formula; space group; system; measured; theory; remark; result
rutile hafnium oxide; P42/mnm; -; HfO2 (phase not stated): band gap = 6.0 eV; HSEsol; -; calculated band gap 5.5 eV
InAlO3; Cm; -; -; PBEsol; -; formation energy -2.2 eV/atom
bcc lithium; -; starting from a body-centered cubic lattice; shear modulus = 4.3 GPa (bcc), Young's modulus = 11.5 GPa (bcc), C11 = 13.3 GPa (298 K, EBSD-coupled nanoindentation), C12 = 11.4 GPa (300 K), C44 = 8.8 GPa (300 K); PBEsol; -; "density of states within about 0.4 eV of the Fermi level 0.483 states/eV per atom; shear modulus (Hill average) 4.18 GPa; Young's modulus (Hill average) 11.36 GPa; elastic constant C11 14.50 GPa; elastic constant C12 13.05 GPa; elastic constant C44 10.71 GPa"
BaCaHf2O6; P4/mmm; -; -; r2SCAN; doubtful; hole mass (harmonic mean over directions) 1.311 m_e
Cu2PbSnTe4; I-4; biaxially strained by +1.6% in the (100) plane; -; PBEsol; -; "lattice constant c 12.74 Å; density 6.250 g/cm³; mean distance to the nearest neighbour 2.658 Å; shortest distance from Sn to its first shell of neighbours 2.868 Å; longest distance from Sn to its first shell of neighbours 2.884 Å; strain normal to the (100) plane -2.680 %"
Pd3Ni5Si8; Cm; +1.5% uniaxial strain parallel to [001]; -; PBE; -; volume 13 Å³/atom
KBr (potassium bromide); -; ultrathin sheet; -; LDA; -; lowest optical phonon at the zone centre (negative if imaginary) 31.16 cm⁻¹
Cs3AgO; P63/mmc; -3% biaxial strain in the (10-10) plane; -; mBJ; doubtful; mean electron effective mass 0.55 m_e
Ba2SrTi3O9; Cmmm; -; -; PBEsol; -; formation energy -3.3 eV/atom
Cd7ZnS4Te4; R3m; +3% uniaxial strain parallel to [0001]; -; PBEsol; -; calculated band gap 0.0 eV
YSn3; Fm-3m; -; -; rev-vdW-DF2; -; "density of states within about 0.2 eV of the Fermi level 0.741 states/eV per atom; mean Fermi velocity 6.093 10⁵ m/s"
MoSeTe; P63mc; -; -; LDA; -; lowest optical phonon at the zone centre (negative if imaginary) 27.04 cm⁻¹
LiZn2Tl; I4/mmm; -; -; PBE; -; volume 19 Å³/atom
NbMo; P2/m; -; -; TPSS; -; density of states within about 0.2 eV of the Fermi level 0.630 states/eV per atom
ScGeSbTe4; I-4m2; biaxially strained by +0.75% in the (001) plane; -; PBE; -; mean in-plane stress, positive in tension 0.946 GPa
NaFeSn2O6; C2/c; -; -; r2SCAN; not the ground state; volume 14 Å³/atom
beta-Ge3N4; P63/m; +1% biaxial strain in the (0001) plane; -; PBE; -; mean electron effective mass 0.24 m_e
Fe6PdPt; P4/mmm; -; -; EAM (force field); -; elastic constant C44 82.72 GPa
Pt2Zn3; P63/mmc; -; -; r2SCAN; -; calculated band gap 0.0 eV
La2PtSi6; Amm2; biaxially strained by -0.8% in the (001) plane; -; PET-OMat-S (machine-learned potential); -; "energy relative to the unstrained cell 1.328 meV/atom; mean in-plane stress, positive in tension -1.300 GPa"
Ga2SeS; P-6m2; -; -; rev-vdW-DF2; -; "density 4.459 g/cm³; mean distance to the nearest neighbour 2.413 Å; lattice constant a 3.695 Å; lattice constant c 15.78 Å; mean distance from the Ga site to its 4 nearest neighbours 2.425 Å"
rhombohedral BiFeO3; R3c; -; ordered moment = 3.7 μB (perovskite, for Fe, neutron diffraction); HSE06; -; "calculated smallest direct gap 3.333 eV; largest spin moment on one atom 4.118 μB"
YLuGa2O6; I-42m; -; -; r2SCAN; -; calculated smallest direct gap 4.233 eV
Pt3Cd4; C2/m; biaxially strained by -0.5% in the (001) plane; -; PBE; -; "density of states at the Fermi level 0.416 states/eV per atom; energy relative to the unstrained cell 0.238 meV/atom; mean in-plane stress, positive in tension -0.383 GPa"
Si2N2O (disilicon dinitride oxide); Cmc21; -2% uniaxial strain parallel to [100]; -; PET-MAD-S 1.6+D3(BJ) (machine-learned potential); without LO-TO splitting; highest zone-center phonon frequency 1089 cm-1
Ag5CuSn2; Pmm2; -1% uniaxial strain parallel to [010]; -; PW91; -; volume 19 Å³/atom
CdHgSe2; P-4m2; -; -; PBE0; -; calculated band gap 1.2 eV
Cr3Re7; P3m1; -; -; PBEsol; -; volume 14 Å³/atom
VO2 (vanadium dioxide); P42/mnm; in the unit cell of SnO2; -; PET-OMat-S (machine-learned potential); -; lowest optical phonon at the zone centre (negative if imaginary) -277.8 cm⁻¹
Al2SeS; -; sheet; -; r2SCAN+D4; doubtful; mean electron effective mass 0.54 m_e
PbSnSTe; R3m; at a pressure of 0.5 GPa; -; PET-OMAD-S (machine-learned potential); -; lowest optical phonon at the zone centre (negative if imaginary) 48.61 cm⁻¹
ZnHgSeTe; R3m; -; -; PET-OMAD-S (machine-learned potential); without LO-TO splitting; highest zone-center phonon frequency 175 cm-1